First-principles data

PBE run on BiScSe2Te, sheet (remark: doubtful) finished: ionization potential = 5.37 eV
r²SCAN run on h-scandium nitride (space group P6_3/mmc, hexagonal) finished: K_0 = 172 GPa; vs expt.: ScN (Fm-3m): bulk modulus = 221 GPa (powder, synchrotron XRD in a diamond anvil cell to 53.9 GPa)